Simulation summary

ordered In0.4Ga0.6As (Imm2), +2% biaxial strain in the (001) plane
functional: DFT (r2SCAN)
volume: 25.4 Å³/atom

Co6Sc4TaTi (I4/mmm)
functional: SevenNet-0 (machine-learned potential)
volume: 14.8 Å³/atom

1T-CrTe2 (P-3m1), on the lattice of NbTe2
functional: rev-vdW-DF2
net moment: 0.80 μB/atom
measured: unstrained CrTe2 (P-3m1): saturation moment per atom 0.5667 μB

Co7Ge3Si (P-6m2)
functional: hybrid DFT (HSE06)
remark: doubtful
energy of formation: -0.13 eV/atom

scheelite O4SrW (I41/a), -3% uniaxial strain along [110]
functional: DFT (PBEsol)
energy relative to the unstrained cell: 4.438 meV/atom
uniaxial stress, positive in tension: -3.110 GPa

Pd3Pt3V2 (Pmmm), on the lattice of Nb2Pd3Pt3
functional: hybrid DFT (HSE06)
calculated band gap: 0.00 eV

PbS3 (P21/m), at 3 GPa
functional: hybrid DFT (HSE06)
remark: doubtful
calculated smallest direct gap: 0.293 eV

P14SnZn (Pnma)
functional: DFT (r2SCAN)
volume: 21.2 Å³/atom